First-principles data

Formula	Symmetry	Case	Theory	Remark	Result	observed
Ag5Rh	P4/mmm, tetragonal	-	HSE06 hybrid DFT	-	magnetic moment 0.2 μB per atom	-
Li4SO3H4	Pm, monoclinic	-	GGA-PBEsol	-	hole mass (harmonic mean over directions) 1.136 m_e; highest zone-centre vibration of the computed cell 3589 cm⁻¹	-
FeCaOSe	P2_1, monoclinic	-	HSE06 hybrid DFT	-	magnetic moment 0.0 μB per atom	-
Mg3Ba2Ge	R-3m, rhombohedral	-	PET-MAD-S 1.6 (machine-learned potential)	-	formation energy -0.2 eV per atom	-
L10 PtV	-	+2% (001) biaxial strain, out-of-plane dimension fixed	MEAM (force field)	-	lowest optical phonon at the zone centre (negative if imaginary) 326.8 cm⁻¹	-
cubic boron monoarsenide	F-43m, cubic	uniaxial [110] strain of +1.6%	GGA-PBEsol	-	volume 14 Å³ per atom	unstrained BAs (F-43m): volume = 13.63 Å³/atom (diffraction)
AlWO4	C2/m, monoclinic	+1% biaxial strain parallel to (001)	HSE06 hybrid DFT	-	volume 10 Å³ per atom	unstrained AlWO4 (C2/m): volume = 9.78 Å³/atom (diffraction)
TaAu3Te4	P-43m, cubic	-	GGA-PBEsol	-	static dielectric constant 12	-
Ca2Cd2AsS2Cl	Imm2	-	r2SCAN meta-GGA	-	density 4.128 g/cm³; mean distance to the nearest neighbour 2.657 Å; lattice constant a 5.301 Å; lattice constant b 5.846 Å; lattice constant c 12.45 Å; mean distance from the Cd site to its 6 nearest neighbours 2.979 Å	-
Mg2RbCsAs2	P4mm, tetragonal	-	GGA-PBEsol	-	bulk modulus 22 GPa	-
Hf3SSe5	R3	-	rVV10	-	electron effective mass 0.49 electron masses	-
Si2CGe	P-4m2, tetragonal	-	GGA-PBEsol	without LO-TO splitting	highest zone-center phonon 629 cm⁻¹	-
BaCu2As2	P4/mmm	-	vdW-DF2	-	density of states within about 0.2 eV of the Fermi level 0.464 states/eV per atom	-
ZnHg2CdTeS3	Cm, monoclinic	-	SOGGA11-X	doubtful: it includes the strain energy of another functional's geometry	energy of mixing from CdHg2ZnTe4 and CdHg2ZnS4 in the Cm structure 63.40 meV/atom	-
Cd5S3SeTe	R3m, rhombohedral	-	MS-PBEl	-	volume 28 Å³ per atom	-
VRu2	Immm	-1.6% biaxial strain in the (100) plane	GGA-PBEsol	-	lowest optical phonon at the zone centre (negative if imaginary) 100.3 cm⁻¹	-